Compound; Space group; Method; Remark; Result; measured
zinc monoselenide; -; HSE06 hybrid DFT; -; calculated direct gap E_g^dir 2.30 eV; band gap 2.8 eV (0 K)
burnt lime; -; PBE+D3; -; "C33 226 GPa; C44 75.8 GPa; C66 75.8 GPa"; C44 81 GPa (NaCl type, single crystal, 298 K, adiabatic)
wolfram; -; r2SCANh; -; "C33 588 GPa; C44 170 GPa; C66 170 GPa"; C44 160 GPa (bcc)
Tl2CeP2S7; No. 14; optB88-vdW; -; enthalpy of formation -0.80 eV/atom; -
lithium azide; No. 12; HSEsol; -; calculated direct gap E_g^dir 5.58 eV; -
spinel trigermanium tetranitride; -; GGA-PBEsol; -; cell volume per atom 10.0 Å3/atom; -
pyrite-type RuS2; Pa-3; GGA-PBEsol; -; enthalpy of formation -0.70 eV/atom; formation enthalpy -47.7 kcal/mol (laurite)
fcc calcium metal; -; revPBE+D3; -; "C33 22.5 GPa; C44 13.9 GPa; C66 13.9 GPa"; C44 16.3 GPa (inelastic neutron scattering)
Heusler Fe2MnSi; -; PBE+D3; in its own antiferromagnetic order; net magnetic moment μ 0.00 μ_B/atom; saturation moment per atom 0.44 μB (L21, spontaneous magnetisation at 4.2 or 5 K)
C15 HfV2; -; r2SCAN meta-GGA; -; m_spin(V) 1.06 μ_B; -
schreibersite (triiron phosphide); -; HSE06 hybrid DFT; -; m_spin(Fe) 3.16 μ_B; ordered moment 2.12 μB (Fe3P type, for Fe, Fe(I) site, neutron diffraction)
indium monoiodide; No. 63; BEEF-vdW; -; "unit cell dimension a 4.915 Å; lattice constant b 13.473 Å; c-axis lattice parameter 5.110 Å"; a = 4.75, b = 12.76, c = 4.91 Å (diffraction, on the paper's own axes)